We ran RPBE on RuAgCu (space group P3m1) and found that its density of states within about 0.2 eV of the Fermi level is 0.923 states/eV per atom.
When fcc Rh is calculated with GGA-PBE, the density of states within about 0.2 eV of the Fermi level is 1.364 states/eV per atom, the mean Fermi velocity is 5.875 10⁵ m/s, the shear modulus (Hill average) is 155.5 GPa, the Young's modulus (Hill average) is 388.4 GPa, the elastic constant C11 is 413.9 GPa and the elastic constant C12 is 179.4 GPa. When it is measured, the shear modulus is 153 GPa, the Young's modulus is 386 GPa (293 K, 99% purity), the C11 is 412.6 GPa (single crystal, 300 K) and the C12 is 194 GPa (single crystal).
We ran r²SCAN on YNiC2 (space group Amm2) and found that its density of states within about 0.2 eV of the Fermi level is 0.274 states/eV per atom and its mean Fermi velocity is 3.983 10⁵ m/s.
We ran GGA-PBEsol on Cu2CdSiO4 (space group P-3m1) (on the lattice of Cu2ZnSiO4) and found that its density of states within about 0.2 eV of the Fermi level is 0.324 states/eV per atom.
We ran GGA-PBEsol on Co2Cu2Al (space group Imm2) (-0.5% uniaxial strain along [100]) and found that its density of states within about 0.2 eV of the Fermi level is 0.646 states/eV per atom, its spin polarisation near the Fermi level is -41.95 %, its largest spin moment on one atom is 1.592 μB and its energy relative to the unstrained cell is 0.185 meV/atom.
We ran DFT-LDA on In4BSb5 (space group Cm) (remark: doubtful) and found that its density of states within about 0.2 eV of the Fermi level is 0.056 states/eV per atom.
When Hf3TiN4 (space group Pm-3m) (-1.2% uniaxial strain along [111]) is calculated with GGA-PBEsol, the density of states within about 0.2 eV of the Fermi level is 0.360 states/eV per atom, the energy relative to the unstrained cell is 1.587 meV/atom and the uniaxial stress, positive in tension is -3.971 GPa.
When Pd2Si (space group P6_3/mmc) (at 3 GPa) is calculated with AM05, the density of states within about 0.2 eV of the Fermi level is 0.441 states/eV per atom.